When YCu3O3 [Pccn, orthorhombic] is calculated with r²SCAN, the cell volume per atom is 14 Å³ per atom. When Cu2NbO4F [C2, monoclinic] is calculated with r²SCAN, the cell volume per atom is 11 Å³ per atom. When MoMn3C2 [P-3m1] is calculated with r²SCAN, the cell volume per atom is 11 Å³ per atom. We ran r²SCAN on Sc2TaN3 [P6_3/mmc, hexagonal] and found that its cell volume per atom is 11 Å³ per atom. When Ru2Be17 [P-6m2, hexagonal] is calculated with r²SCAN, the cell volume per atom is 9 Å³ per atom. We ran r2SCAN+rVV10 on RhVS3 [Pna21] and found that its cell volume per atom is 16 Å³ per atom. When alabandite (manganese(II) sulfide) is calculated with r²SCAN, the cell volume per atom is 17 Å³ per atom. When it is measured, the volume is 17.82 Å³/atom (diffraction). When Ni2TeS2 [P-6m2, hexagonal] is calculated with r2SCAN+rVV10, the cell volume per atom is 17 Å³ per atom.